First-principles data

Compound; Symmetry; System; Functional; Remark; Result; lab value
Au3AsS4; Pmn21; -; DFT (r2SCAN); -; E_f -0.01 eV/atom; -
intermetallic TiRh2Al3; P4/mmm, tetragonal; (001) in-plane biaxial strain of +0.75%; DFT-PBEsol; -; softest optical mode frequency at q = 0 (negative if unstable) 115.3 cm⁻¹; -
Ag2Ga2STe3; C2; at 1.5 GPa; sX-LDA; -; calculated band-gap energy 1.40 eV; -
Rb3K3TeS2Se3; R3, rhombohedral; uniaxial [1-100] strain of +0.75%; DFT (r2SCAN); -; "energy difference ΔE with respect to the unstrained lattice 0.130 meV atom⁻¹; uniaxial tensile stress (negative in compression) 0.154 GPa"; -
greenockite (cadmium(II) sulfide); -; uniaxial [1-100] strain of +1%; DFT-PBEsol; -; "energy difference ΔE with respect to the unstrained lattice 0.374 meV atom⁻¹; uniaxial tensile stress (negative in compression) 0.499 GPa"; -
intermetallic TiHfZn4; F-43m, cubic; -; hybrid DFT (HSE06); -; "density of states within about 0.2 eV of the Fermi energy 0.279 states/eV per atom; near-E_F spin polarization -3.21 %; highest spin magnetic moment among all atomic sites 1.640 μ_B"; -
wurtzite cadmium(II) oxide; -; -; hybrid DFT (HSE06); -; calculated minimum direct band gap 1.116 eV; CdO (Fm-3m): smallest direct gap 2.26 eV (polycrystal, optical, degenerate n-type, annealed at 900 C, Burstein shifted, photocurrent spectroscopy)
intermetallic CaRuZn2; P4/mmm, tetragonal; -; SOGGA11; -; mean atomic volume 18.7 A^3/atom; -
CdIrF6 (cadmium iridium fluoride); R-3, rhombohedral; -; PBEsol+SOC; -; net magnetic moment μ 0.04 μB per atom; -
intermetallic NiCu2Al3; P-3m1, trigonal; -; PET-OMat-S (machine-learned potential); -; softest optical mode frequency at q = 0 (negative if unstable) 103.0 cm⁻¹; -
intermetallic Ir2CuZn; P4mm, tetragonal; -; r2SCAN+rVV10; -; bulk modulus B 222 GPa; -
KLiF2 (potassium lithium fluoride); C2/m, monoclinic; -; PET-MAD-S 1.6 (machine-learned potential); -; mean atomic volume 14.2 A^3/atom; -
Hf2BTe; R-3m, rhombohedral; -; hybrid DFT (HSE06); without LO-TO splitting; ω_max(Γ) 543 cm⁻¹; -
Zr2MoAu; Fm-3m; +2% biaxial strain in the (001) plane; DFT (LDA); -; "density of states within about 0.2 eV of the Fermi energy 0.821 states/eV per atom; average electron speed at the Fermi level 3.881 10⁵ m/s"; -
Bi2STeCl2; P3m1, trigonal; -; r2SCAN+D3(BJ)-ATM; -; effective mass of electrons 0.55 m0; -
intermetallic TiWAl; P63/mmc, hexagonal; -; PET-MAD-S 1.6 (machine-learned potential); -; "C44 58.87 GPa; polycrystalline Poisson's ratio ν (Hill average) 0.265; polycrystalline P-wave velocity 5.568 km s⁻¹; shear sound speed (polycrystalline) 3.147 km s⁻¹; Debye temperature from elastic wave velocities 417.4 K"; -
Ti3Pt2Ga; P4/mmm; -; DFT-PBEsol; -; "C33 278.4 GPa; C44 119.8 GPa; isotropically averaged Drude plasma energy 4.652 eV; basal-plane Drude plasma energy ħω_p 4.595 eV; Drude ħω_p (c-axis component) 4.765 eV; directionally averaged resistivity–mean free path product 8.711 10⁻¹⁶ Ω m²"; -
RbSrCO3F; P-6m2, hexagonal; (10-10) in-plane biaxial strain of +1%; DFT (r2SCAN); without LO-TO splitting; ω_max(Γ) 1447 cm⁻¹; -
intermetallic ScCu4Cd; F-43m, cubic; (110) in-plane biaxial strain of +1.2%; DFT (LDA); -; "density of states within about 0.2 eV of the Fermi energy 0.486 states/eV per atom; energy difference ΔE with respect to the unstrained lattice 3.312 meV atom⁻¹; average in-plane stress (tensile positive) 3.236 GPa"; -
BeCu2Br3Cl; Cm, monoclinic; -; DFT-PBEsol; -; "mean high-frequency relative permittivity 4.353; n_∞ (orientational average) 2.086"; -
GaAl2As3 (gallium aluminum arsenide); C222, orthorhombic; -; GFN1-xTB (tight binding); -; "polycrystalline shear modulus in the Voigt-Reuss-Hill approximation 28.62 GPa; Young's modulus (Voigt–Reuss–Hill average) 74.59 GPa; polycrystalline Poisson's ratio ν (Hill average) 0.303; empirical-model Hv 4.322 GPa; polycrystalline P-wave velocity 4.854 km s⁻¹; shear sound speed (polycrystalline) 2.580 km s⁻¹"; -
Mg2Cd2TeS3; Pm, monoclinic; -; PET-MAD-S 1.6 (machine-learned potential); -; mean atomic volume 27.6 A^3/atom; -
Cs2KCo3Se6 (cesium potassium cobalt selenide); C2/m, monoclinic; (100) in-plane biaxial strain of +1.2%; hybrid DFT (HSE06); -; calculated band-gap energy 1.48 eV; -
Al3InNP3; Cm, monoclinic; -; PET-OMat-S (machine-learned potential); -; E_f -0.55 eV/atom; -
CaSrSi (calcium strontium silicide); F-43m, cubic; -; PET-MAD-S 1.6+D3(BJ) (machine-learned potential); -; mean atomic volume 33.1 A^3/atom; CaSrSi (Pnma): volume 30.63 Å³/atom (diffraction)
PbSi3Ge4; R3m; -2.25% biaxial strain in the (0001) plane, other dimensions held; hybrid DFT (HSE06); -; calculated band-gap energy 0.00 eV; -
HgSb2S2Cl2; C2/m, monoclinic; -; DFT (r2SCAN); without LO-TO splitting; ω_max(Γ) 310 cm⁻¹; -
Ca2Ag2SeTeF2; P4mm, tetragonal; -; DFT-PBEsol; doubtful; ε(0) 18.1; -
TlSiTe3; C2/m, monoclinic; -; DFT (LDA); doubtful: it includes the strain energy of another functional's geometry; E_f -0.02 eV/atom; -
InBSb2; P-4m2, tetragonal; -; TPSS; -; calculated band-gap energy 0.00 eV; -
Ti2IrN (titanium iridium nitride); R-3m, rhombohedral; -; PET-OMat-S (machine-learned potential); -; mean atomic volume 12.5 A^3/atom; -
ZnN6; P21/c; +1.5% uniaxial strain along [010], other dimensions held; r2SCAN+D3(BJ); -; softest optical mode frequency at q = 0 (negative if unstable) 29.92 cm⁻¹; -